Simulation summary

Task: estimate the DFT (LDA) result for Mn2Cr3AlSe8 (space group R-3m) (remark: doubtful: it includes the strain energy of another functional's geometry).
Answer: formation enthalpy -0.31 eV per atom

Task: estimate the DFT-r2SCAN result for the (11-20) face of TiPt2Al4 (space group R-3m) (film 10.7 angstroms in thickness) (remark: doubtful).
Answer: E_vac − E_F 4.57 eV

Q: What does MS-PBEl give for the (010) face of Cs2Cd2SnTe4 (space group C2/m) (film 9.3 angstroms in thickness)?
A: The ionization energy is 3.91 eV.

Q: What does optB88-vdW give for a (100) film of HfPt2Cu (about 8 Å thick ({110} on the underlying tetragonal axes), with Li for the outermost Cu)?
A: The average DOS within approximately ±0.2 eV of the Fermi level is 0.748 states/eV per atom.

Task: estimate the DFT-PBEsol result for a neutral C interstitial in W2Cr2CN3 (space group P-6m2) (32-atom cell).
Answer: average DOS within approximately ±0.4 eV of the Fermi level 0.575 states/eV per atom

Task: estimate the DFT-r2SCAN result for neutral H at an interstitial site in Zn3S2Se (space group P6_3mc) (calculated in a cell of 48 atoms).
Answer: greatest distance moved by any host atom 1.048 angstrom

Task: estimate the MS1 result for the (100) face of Nb8Ir (space group I4/mmm) (film 19.4 angstroms in thickness).
Answer: E_vac − E_F 3.62 eV

Q: What does rSCAN give for Pd3Cu2Au3 (space group Amm2) (remark: doubtful: it includes the strain energy of another functional's geometry)?
A: The formation enthalpy is -0.10 eV per atom.

Q: What does DFT-HSE06 give for the (10-10) surface of Pb2CdSe3 (space group P-3m1) (10.9 Å film)?
A: The ionization energy is 5.24 eV.

Q: What does HSE12s give for the (100) face of CaY3Zr2N6 (space group C2/m) (film 14.2 angstroms in thickness)?
A: The E_vac − E_F is 2.35 eV.

Q: What does vdW-DF2 give for Zr5Ti5Ge6 (space group Amm2)?
A: The average DOS within approximately ±0.4 eV of the Fermi level is 0.669 states/eV per atom.

Q: What does PET-OMAD-S (machine-learned potential) give for the (11-20) surface of Zr4GaSnC2 (space group P-6m2) (6.6 Å film)?
A: The specific surface energy is 1.99 J m-2.

Q: What does DFT-PBEsol give for a neutral Ru vacancy in ScNbRuRh (space group F-43m) (32-atom cell, from the pure elements)?
A: The defect formation enthalpy ΔH_f is 1.60 eV.

Task: estimate the DFT-PBEsol result for the (001) face of Ag2Zn3Ga2 (space group C2/m) (film 13.0 angstroms in thickness).
Answer: average DOS within approximately ±0.2 eV of the Fermi level 0.261 states/eV per atom

Q: What does mBEEF give for a Pb dopant on a Cu site in Cu2In2S3Te (space group C2) (substitution level 1/8) (remark: doubtful: it includes the strain energy of another functional's geometry)?
A: The substitution energy is 1.20 eV.

Task: estimate the DFT (LDA) result for NpB12 (space group Fm-3m).
Answer: calculated bandgap 0.00 eV

Q: What does PBEsol+D3(BJ) give for a Tl dopant on an In site (site 1 of 4) in In4Ga4Se7Te (space group P1) (substitution level 1/8) (remark: doubtful: it includes the strain energy of another functional's geometry)?
A: The substitution energy is 0.63 eV.

Task: estimate the DFT-r2SCAN result for ZnVF5 (space group C2/c).
Answer: calculated maximum gap around the Fermi energy 2.906 eV and calculated HOMO-LUMO energy gap ΔE_HL 1.034 eV

Q: What does r2SCAN+SOC give for Ta substituting for Nb (site 1 of 3) in Nb3V2CN4 (space group P3m1) (1 in 12)?
A: The average DOS within approximately ±0.4 eV of the Fermi level is 0.379 states/eV per atom.

Q: What does rMS-RPBEl give for a Li dopant on a Ga site in V6IrGa (space group Pm-3) (substitution level 1/4) (remark: doubtful: it includes the strain energy of another functional's geometry)?
A: The substitution energy is 2.65 eV.

Q: What does DFT-r2SCAN give for Cu substituting for Zn in PtAu2Zn (space group P4mm) (1 in 8)?
A: The lattice parameter a is 2.910 angstrom, the cell length c is 7.476 angstrom, the average bond length at the dopant site (12 nearest neighbors) is 2.733 angstrom and the ΔV/V (per-atom volumes) is -0.446 %.

Q: What does DFT-PBEsol give for Sr2Pd2Ag (space group P4/mbm)?
A: The volume per atom is 23.7 A^3/atom.

Q: What does HISS give for the (110) face of Ta3Ag2 (space group I4/mmm) (film 9.5 angstroms in thickness)?
A: The calculated bandgap is 0.00 eV.

Task: estimate the PBEsol+SOC result for cobalt (space group Fm-3m).
Answer: average DOS within approximately ±0.4 eV of the Fermi level 1.149 states/eV per atom, maximum atom-resolved spin moment 1.660 μ_B and largest single-atom μ_orb (magnitude) 0.076 μ_B
In the lab, Co (cubic close-packed (fcc), nanocrystalline, Fm-3m) shows an ordered moment of 1.8 μB (film, 21.6 nm, for Co, 300 K, SQUID magnetometry).